Simulation summary

GaAlBAs2P (P1); DFT (PBEsol) (remark: doubtful: it relaxed to a cell whose proportions differ from the given one's by over 8%); volume 19 Å³ per atom
C18H14O2S2 (P-1), external pressure of 2 GPa; r2SCAN+D3(BJ); volume 9 Å³ per atom; vs experiment: C18H14O2S2 (P-1) at ambient pressure: volume 10.94 Å³/atom (293 K, diffraction)
MnOs3Al2 (Cmmm), external pressure of 8 GPa; DFT (PBEsol); volume 13 Å³ per atom
VSeTe (P3m1); r2SCAN+rVV10; density of states within about 0.2 eV of the Fermi level 0.643 states/eV per atom; mean Fermi velocity 2.145 10⁵ m/s; spin polarisation near the Fermi level 78.86 %; largest spin moment on one atom 1.465 μB
Hf4PtPd (P4/mmm), -0.75% (001) biaxial strain; MACE-MPA-0 (machine-learned potential); volume 19 Å³ per atom
CoCuAl2 (I4/mmm), +1% axial strain in the [110] direction; DFT (PBEsol); density of states within about 0.2 eV of the Fermi level 0.480 states/eV per atom; energy relative to the unstrained cell 0.438 meV/atom; uniaxial stress, positive in tension 1.121 GPa
HfZrN2 (P-6m2); DFT-LDA (remark: doubtful); mean Fermi velocity 4.744 10⁵ m/s
MgK2SiTeSe3 (Cm), on the lattice of MgTl2SiTeSe3; AK13; median energy of the optical transitions 7.106 eV
LaMn2GeSi (I4mm); PBEsol+DMFT; largest lasting moment of a d shell in the paramagnet 2.129 μB; largest instantaneous moment of a d shell 2.747 μB
TiSeS4 (P2/m), -3.6% (100) biaxial strain; PET-OMAD-S+D3(BJ) (machine-learned potential); energy relative to the unstrained cell 25.31 meV/atom; mean in-plane stress, positive in tension -6.529 GPa
MnCu3Te4 (P-43m); DFT-LDA; bulk modulus 36 GPa
L12 YPt3; DFT (PBEsol) (remark: without LO-TO splitting); highest zone-center phonon 204 cm⁻¹